DFT results

SrMgF4 [P21, #4], at the r2SCAN geometry; DD-RSH-CAM with spin-orbit coupling; theoretical band gap: 13.36 eV
CoP3 [Im-3, #204]; r2SCAN+D4; theoretical band gap: 0.00 eV [measured: band gap 0.43 eV (skutterudite, 298 K)]
BiTaO4 [Pnna, #52], at the r2SCAN geometry; B3LYP; theoretical band gap: 4.82 eV [measured: BiTaO4 (phase not stated): band gap 2.6 eV]
Li2BeF4 [R-3, #148]; r2SCANh; theoretical band gap: 9.68 eV
Ca4LaO(BO3)3 [Cm, #8]; revTPSS; theoretical band gap: 4.48 eV
MoF5 [C2/m]; r²SCAN; theoretical band gap: 0.79 eV
CaTa4O11 [P6322], on the r2SCAN structure; CAM-B3LYP; theoretical band gap: 8.26 eV [measured: band gap 4.5 eV (optical transmission)]
Tl3TaS4 [I-43m, #217]; DFT-LDA; theoretical band gap: 2.22 eV [measured: band gap 2.6 eV]
NaBaP3O9 [P212121, #19]; MS2; theoretical band gap: 6.06 eV
ilmenite NaBiO3 [R-3, #148], at the r2SCAN geometry; PBE0; theoretical band gap: 3.36 eV [measured: band gap 2.53 eV]
BaZnP2O7 [P-1]; r2SCAN0; theoretical band gap: 7.76 eV
CuMnO2 [C2/m]; HSEsol; theoretical band gap: 2.22 eV
In2Te3 [Imm2, #44], geometry optimized at the r²SCAN+rVV10 level; G₀W₀@r2SCAN, plus r2SCAN's shift by spin-orbit coupling; theoretical band gap: 1.09 eV [measured: In2Te3 (α, F-43m): band gap 1.1 eV (298 K)]
Nb3Br8 [R-3m, #166]; r2SCAN+rVV10; theoretical band gap: 0.58 eV [measured: optical gap 0.37 eV (layer-dimerized low-temperature phase, single crystal, FTIR transmission spectroscopy)]
CrOCl [Pmmn]; PBE0; theoretical band gap: 4.19 eV [measured: band gap 2.8 eV (bulk)]
Ba3Bi2TeO9 [P-3c1, #165], at the r2SCAN geometry; HISS; theoretical band gap: 3.53 eV
CsBi3Se5 [Pnma], on the r2SCAN+rVV10 structure; r2SCANh; theoretical band gap: 1.64 eV
Ag7AsS6 [P213]; optB86b-vdW; theoretical band gap: 0.42 eV
2H-SnS2 [P-3m1]; HSEsol; theoretical band gap: 2.39 eV [measured: band gap 2.3 eV (hexagonal)]
1T-TiTe2 [P-3m1, #164]; PBE0; theoretical band gap: 0.00 eV [measured: band gap 0 eV (metallic, no gap)]
RbTbSe2 [R-3m, #166], geometry optimized at the r²SCAN+rVV10 level; r2SCAN0 (remark: 4f levels left out); theoretical band gap: 3.61 eV
P-phase NaNbO3; SCAN; theoretical band gap: 2.94 eV [measured: band gap 3.45 eV (orthorhombic perovskite)]
orthorhombic Ag8GeS6, at the r2SCAN geometry; GLLB-SC; theoretical band gap: 1.33 eV [measured: band gap 1.4 eV (single crystal)]
SbSBr [Pnma], on the r2SCAN+rVV10 structure; r2SCAN0; theoretical band gap: 3.23 eV [measured: band gap 2.22 eV (SbSI type)]
NiCO3 [R-3c, #167]; PBE0; theoretical band gap: 6.16 eV
VOCl [Pmmn, #59], using the Hubbard-U-corrected r2SCAN-rVV10 structure; G₀W₀@r2SCAN; theoretical band gap: 2.19 eV [measured: band gap 2.1 eV]
ferberite (FeWO4) [P2/c, #13]; r2SCAN, corrected for spin-orbit coupling; theoretical band gap: 0.49 eV
spinel HgIn2S4; revPBE+D3; theoretical band gap: 0.63 eV [measured: band gap 1.64 eV (300 K, optical transmission)]
CsTa3O6(SeO3)2 [P-3m1, #164]; PBE0; theoretical band gap: 4.97 eV
RbAuCl4 [C2/c, #15]; HSE; theoretical band gap: 3.36 eV [measured: optical gap 2.37 eV (layered ABX4 type, monoclinic, powder absorption spectroscopy)]
rock-salt NaF [Fm-3m], on the r2SCAN structure; G₀W₀@r2SCAN; theoretical band gap: 11.82 eV [measured: band gap 11.6 eV (NaCl structure)]
B6O [R-3m]; r2SCAN0; theoretical band gap: 3.66 eV